{"compound": "SnO₂ (stannic oxide)", "space_group": "I4₁/amd, tetragonal", "system": "in the TiO₂ lattice", "method": "PBEsol", "static dielectric constant ε0": 9.8, "measured": "unstrained SnO2 (P42/mnm): static permittivity = 9 (ceramic)"}
{"compound": "MoSSe", "system": "sheet", "method": "r²SCAN", "electron affinity χ [eV]": 4.20}
{"compound": "ordered W₀.₅Mo₀.₅S₁.₅Se₀.₅", "space_group": "Cm, monoclinic", "method": "PBE+D3(BJ)", "volume per atom [Å³/atom]": 17.8}
{"compound": "Nb₂MnB₂", "space_group": "P4/mbm, tetragonal", "system": "FM ordering", "method": "TPSS", "net magnetic moment μ [Bohr magnetons per atom]": 0.08}
{"compound": "HgMnS₂", "space_group": "Cm, monoclinic", "system": "-0.8% (001) biaxial strain", "method": "PBE", "first-shell S bond distance (max.) [angstrom]": 2.574, "lattice strain perpendicular to the (001) planes [%]": 0.666}
{"compound": "WNbCSi", "space_group": "R3m", "method": "rSCAN", "density of states within about 0.2 eV of the Fermi energy [states/eV per atom]": 0.747, "Fermi-surface average of vF [10⁵ m/s]": 4.031}
{"compound": "Ir₂Cu₃Al₃", "space_group": "P6̄m2, hexagonal", "method": "MACE-MPA-0 (machine-learned potential)", "E_f [eV/atom]": -0.35}
{"compound": "MnSi (manganese silicide)", "space_group": "P2₁3, cubic", "system": "in the RhSi lattice", "method": "PBE", "remark": "without LO-TO splitting", "highest-frequency Γ mode without LO–TO splitting [1/cm]": 374, "measured": "unstrained MnSi (B20 cubic, P213): highest zone-centre phonon = 450.9 cm⁻¹ (single crystal, 40 K, inelastic neutron scattering)"}